Simulation summary

formula  functional  mean atomic volume [Å³/atom]  measured
B8 magnesium telluride  rev-vdW-DF2  26.3  MgTe (P63mc): volume 32.42 Å³/atom (diffraction)